Simulation summary

At the HSEsol level, C2H7NS (Cc, no. 9) (at p = 4.5 GPa) shows a computed Eg^dir of 5.340 eV. According to PBEsol+DMFT, Ta2WVTe8 (P3m1, no. 156) (under biaxial strain of -1.6% in the (0001) plane) has a largest paramagnetic-state d-shell local moment at long times of 0.804 Bohr magnetons, a maximum instantaneous local moment of a d shell of 2.021 Bohr magnetons and a quasiparticle mass renormalisation of 1.319. According to SCAN+rVV10, CO2 (R-3c, no. 167) (remark: doubtful: it includes the strain energy of another functional's geometry) has a ΔEf of -1.36 eV atom⁻¹. According to DFT-r2SCAN, CaTiGe2O7 (C2, no. 5) (under biaxial strain of -1% in the (001) plane) has a volume per atom of 12.3 Å3/atom. At the DFT-PBEsol level, NiTiO3 (R32) (-4.5% biaxial strain in the (0001) plane) (remark: not the ground state) shows a volume per atom of 9.3 Å3/atom. Experiment gives unstrained NiTiO3 (R-3) a volume of 10.08 Å³/atom (diffraction). According to DFT-HSE06, alpha-PbO (P4/nmm, no. 129) has a computed bandgap energy of 1.91 eV. Measurements on it find a band gap of 1.92 eV (α-PbO litharge, tetragonal). At the DFT-r2SCAN level, Ta2W3 (R-3m, no. 166) (uniaxial [0001] strain of -3%) shows a volume per atom of 16.5 Å3/atom. According to DFT-PBEsol, LuNiPd3In (R3m, no. 160) has a density of states within about 0.2 eV of the Fermi energy of 0.605 states/eV per atom. At the r²SCAN+D3(BJ) level, rhombohedral Bi2Te3 (R-3m) (+0.8% uniaxial strain along [0001]) shows a reciprocal of the direction-averaged inverse hole effective mass of 0.187 mₑ. As measured, unstrained Bi2Te3 (R-3m) has a hole mass of 0.21 m_e (300 K). At the DFT-r2SCAN level, BaPbPCl (R3m) shows a ΔEf of -1.41 eV atom⁻¹. According to rVV10, C6H8N2O2 (P21/c, no. 14) (at p = 4.5 GPa) (remark: without LO-TO splitting) has a highest phonon wavenumber at q = 0 (without LO–TO splitting) of 3122 cm⁻¹. According to DFT-PBEsol, V3Ru2 (C2/m) has a volume per atom of 13.0 Å3/atom. According to SevenNet-l3i5 (machine-learned potential), BaV4O6 (P4/mmm, no. 123) has a G_VRH of 81.13 GPa, a VRH Young's modulus of 193.2 GPa, an elastic stiffness c11 of 268.0 GPa, an elastic stiffness c12 of 41.79 GPa, an elastic stiffness c13 of 23.22 GPa and an elastic stiffness c33 of 230.2 GPa. According to PET-OMat-S (machine-learned potential), WCo3Si4 (R3) has a ΔEf of -0.36 eV atom⁻¹. According to MACE-MPA-0+D3(BJ) (machine-learned potential), H4Hg2P2BrCl (Pmm2, no. 25) has a volume per atom of 20.4 Å3/atom. At the DFT-PBEsol level, Au3AlSbBi (P21/m, no. 11) shows a unit cell dimension a of 7.079 Å, a length of lattice vector b of 4.146 Å, a unit cell dimension c of 8.937 Å, a density ρ of 12.19 g/cm³, an average nearest-neighbour interatomic distance of 2.684 Å and a conventional unit-cell parameter β of 99.92 degrees. According to DFT-r2SCAN, Ti5B6 (Cmmm) has a ΔEf of -0.95 eV atom⁻¹. At the DFT-r2SCAN level, Mo5Cr (C2/m, no. 12) (uniaxial [010] strain of -0.5%) shows a unit cell dimension a of 9.835 Å, a length of lattice vector b of 3.096 Å, a unit cell dimension c of 6.221 Å, a density ρ of 9.824 g/cm³, an average nearest-neighbour interatomic distance of 2.666 Å and a shortest bond length from Cr to its first coordination sphere of 2.657 Å. According to DFT-HSE06, Ta6FeP2 (P-62m, no. 189) has a ΔEf of -0.42 eV atom⁻¹. At the DFT-PBEsol level, TlCuO2 (P63/mmc) shows a volume per atom of 15.3 Å3/atom. At the DFT-r2SCAN level, Fe5CoGa2 (Pbam, no. 55) shows a ΔEf of -0.15 eV atom⁻¹. At the r²SCAN0 level, ferroelectric LiTaO3 (R3c) (+2% uniaxial strain along [1-100]) shows a computed bandgap energy of 6.32 eV. As measured, unstrained LiTaO3 (R3c) has a band gap of 4.8 eV. At the DFT-HSE06 level, CdCoOS (P4/nmm, no. 129) shows a computed bandgap energy of 0.00 eV. At the DFT-PBEsol level, Ti2CoIrGe2 (Pmc21, no. 26) shows a density of states within about 0.4 eV of the Fermi energy of 0.743 states/eV per atom, a G_VRH of 84.91 GPa, a VRH Young's modulus of 222.2 GPa, a ν_VRH of 0.309, a polycrystalline P-wave velocity of 5.654 km s⁻¹ and a vt (polycrystal) of 2.974 km s⁻¹. At the SCAN level, Ti2VPtN (P4/mmm, no. 123) shows a computed bandgap energy of 0.00 eV. According to WC, zincblende MgTe (under biaxial strain of -0.5% in the (110) plane) has a total energy per atom referenced to zero strain of 0.280 meV/atom and a mean in-plane stress σ∥ (positive = tensile) of -0.283 GPa. According to DFT-HSE06, Ca2ScNbO6 (Fm-3m, no. 225) (remark: doubtful: two programs disagree under PBEsol) has a computed bandgap energy of 4.34 eV. At the PET-OMat-S (machine-learned potential) level, Mg2CoAl (P63/mmc) shows a ΔEf of -0.09 eV atom⁻¹. At the PET-OMAD-S (machine-learned potential) level, Mg3CdZn2S6 (Cm, no. 8) (remark: without LO-TO splitting) shows a highest phonon wavenumber at q = 0 (without LO–TO splitting) of 361 cm⁻¹. At the DFT-HSE06 level, ZnPt4Ni2Pd2 (Imm2, no. 44) (at the lattice parameters of MgPt4Ni2Pd2) shows a density of states within about 0.2 eV of the Fermi energy of 0.396 states/eV per atom, a spin polarisation in the vicinity of the Fermi level of -14.89 % and a highest spin moment of any atom of 1.473 Bohr magnetons. At the DFT-r2SCAN level, BaMnWO6 (P312, no. 149) shows a unit cell dimension a of 5.123 Å, a unit cell dimension c of 5.730 Å, a density ρ of 6.021 g/cm³ and an average nearest-neighbour interatomic distance of 1.992 Å. According to optB88-vdW, FeIrCuZn (F-43m, no. 216) has a magnetization M of 0.79 μB per atom.